Computed values

C<sub>20</sub>H<sub>14</sub>N<sub>2</sub>S<sub>6</sub> (space group P2<sub>1</sub>/c, monoclinic); HSE06+D3(BJ); volume per atom: 11.6 Å³/atom; vs measured: volume 12.11 Å³/atom (271 K, diffraction)
Gd<sub>3</sub>SnS (gadolinium tin sulfide) (space group Pm-3m, cubic); MACE-MPA-0 (machine-learned potential); polycrystalline P-wave velocity: 3.433 km s⁻¹; polycrystalline transverse sound velocity: 1.692 km s⁻¹; Debye temperature (elastic): 185.0 K
Mg<sub>2</sub>SiO<sub>4</sub> (space group I-42d, tetragonal); B3LYP; calculated E<sub>g</sub> (direct): 7.007 eV; vs measured: Mg2SiO4 (forsterite, Pnma): band gap 8.7 eV (300 K, normal-incidence specular reflectance)
La<sub>2</sub>Sc<sub>4</sub>Bi<sub>2</sub>S (lanthanum scandium bismuth sulfide) (space group Cm, monoclinic); PBEsol; near-Fermi-level density of states (DOS, window half-width ≈ 0.2 eV): 1.045 states/eV per atom
Hf2FeCo6 (space group C2/m), +2% biaxial strain in the (010) plane; r2SCAN; near-Fermi-level density of states (DOS, window half-width ≈ 0.2 eV): 0.902 states/eV per atom; spin polarisation of the electronic states near the Fermi level: -51.98 %; max. atomic spin moment m<sub>s</sub>: 2.543 μB
VAg<sub>3</sub> intermetallic (space group Pm-3m, cubic); rev-vdW-DF2 (remark: doubtful: it includes the strain energy of another functional's geometry); E<sub>f</sub>: 0.36 eV atom⁻¹
Sb<sub>3</sub>AuO<sub>6</sub> (space group P2/m, monoclinic); MACE-MPA-0 (machine-learned potential) (remark: without LO-TO splitting); highest optical phonon frequency at Γ: 530 cm⁻¹
GdHO<sub>2</sub> (space group P2<sub>1</sub>/m, monoclinic); HSEsol; magnetic moment per atom: 1.75 Bohr magnetons per atom
CoNi<sub>2</sub>Cu<sub>3</sub>Al<sub>6</sub> intermetallic (space group Pm, monoclinic), +4.5% biaxial strain in the (001) plane; PBEsol; volume per atom: 12.8 Å³/atom
Ba<sub>7</sub>As<sub>3</sub>N<sub>2</sub> (space group I4/mmm, tetragonal); r2SCAN; near-Fermi-level density of states (DOS, window half-width ≈ 0.4 eV): 0.548 states/eV per atom
HfRuCl<sub>6</sub> (hafnium ruthenium chloride) (space group P-31m, trigonal); LDA; volume per atom: 22.6 Å³/atom
Cs<sub>2</sub>Sr<sub>2</sub>PAs (space group P4mm, tetragonal), -1.5% biaxial strain in the (001) plane; HSE06; out-of-plane strain ε<sub>⊥</sub> for the (001) orientation: 1.216 %
B2 TiRu (space group Pm-3m), -1.5% uniaxial strain along [111]; r2SCAN (remark: doubtful: two programs disagree under PBEsol); refractive index n (λ = 589 nm): 5.688; 193 nm extinction coefficient: 2.890
Rb<sub>2</sub>Ag<sub>2</sub>HfTe<sub>4</sub> (rubidium silver hafnium telluride) (space group C2/m, monoclinic), +2% biaxial strain in the (001) plane, other dimensions held; r2SCAN; mean nearest-neighbour distance: 3.062 Å; minimum first-shell distance around Hf: 2.937 Å; maximum distance from Hf to its first-shell neighbors: 2.984 Å
Cr<sub>4</sub>SnS<sub>8</sub> (chromium tin sulfide) (space group F-43m, cubic), spins parallel; WC; max. atomic spin moment m<sub>s</sub>: 2.637 μB
TaNiGa intermetallic (space group Cmcm, orthorhombic), -1% biaxial strain in the (010) plane; r2SCAN; lattice constant a: 3.927 Å; lattice parameter b: 11.07 Å; lattice constant c: 3.881 Å; ρ: 12.18 g/cm^3; mean nearest-neighbour distance: 2.513 Å; minimum first-shell distance around Ta: 2.573 Å
Ca<sub>2</sub>YTe<sub>3</sub> (calcium yttrium telluride) (space group P-3m1, trigonal); HSE06 (remark: without LO-TO splitting); highest optical phonon frequency at Γ: 212 cm⁻¹
Y<sub>2</sub>NiGe<sub>3</sub> (yttrium nickel germanide) (space group P6/mmm, hexagonal); vdW-DF-cx; near-Fermi-level density of states (DOS, window half-width ≈ 0.4 eV): 0.389 states/eV per atom
RbKS (rubidium potassium sulfide) (space group Pnma, orthorhombic); MS-PBEl; E<sub>f</sub>: -1.06 eV atom⁻¹
LuCo intermetallic (space group R-3m, rhombohedral); SCAN (remark: doubtful: it includes the strain energy of another functional's geometry); energy difference ΔE with respect to the Cmcm phase: 390.4 meV/atom
D019 V<sub>3</sub>Sn (space group P6<sub>3</sub>/mmc, hexagonal), -1.5% biaxial strain in the (0001) plane; PET-MAD-S 1.6 (machine-learned potential); volume per atom: 15.1 Å³/atom; vs measured: unstrained V3Sn (P63/mmc): volume 15.99 Å³/atom (diffraction)
La<sub>4</sub>Sn<sub>2</sub>O (lanthanum tin oxide) (space group I4/mmm, tetragonal); r2SCAN; calculated bandgap energy: 0.00 eV
VCr intermetallic (space group Imma, orthorhombic); vdW-DF3-opt1; volume per atom: 12.0 Å³/atom
Ag<sub>2</sub>GeO<sub>3</sub> (space group Cc, monoclinic); r2SCAN; average distance from the Ag site to the atoms in its nearest-neighbour shell: 2.252 Å
α-O (space group C2/m, monoclinic), -4.5% biaxial strain in the (100) plane; LDA; volume per atom: 14.4 Å³/atom
CuZrF<sub>6</sub> (copper zirconium fluoride) (space group P-3, trigonal); r2SCAN+D3(BJ); E<sub>f</sub>: -3.05 eV atom⁻¹
HfSTe (space group R-3m, rhombohedral), at 4 GPa; rev-vdW-DF2; volume per atom: 23.8 Å³/atom
Sn5Ge3O8 (space group P4mm), P4mm order with 50% unlike pairs; r2SCAN+rVV10; lattice constant a: 3.709 Å; lattice constant c: 18.40 Å; ρ: 6.163 g/cm^3; mean nearest-neighbour distance: 2.139 Å
cubic perovskite KNbO<sub>3</sub>, -0.5% uniaxial strain along [001]; HSE06; calculated bandgap energy: 2.84 eV
Sc<sub>4</sub>Ag<sub>2</sub>NiAl intermetallic (space group R-3m, rhombohedral); PBEsol; near-Fermi-level density of states (DOS, window half-width ≈ 0.2 eV): 0.783 states/eV per atom; arithmetic mean of the Voigt and Reuss shear moduli: 34.75 GPa; modulus of elasticity (Hill average): 92.92 GPa; elastic stiffness coefficient c<sub>11</sub>: 145.2 GPa; elastic stiffness coefficient c<sub>12</sub>: 83.89 GPa; elastic stiffness coefficient c<sub>13</sub>: 55.35 GPa
CdZn<sub>3</sub>Se<sub>3</sub>Te (space group Ima2, orthorhombic); Stillinger-Weber (force field); compression modulus: 67 GPa
UFeGa<sub>5</sub> intermetallic (space group P4/mmm, tetragonal); LDA; magnetic moment per atom: 0.00 Bohr magnetons per atom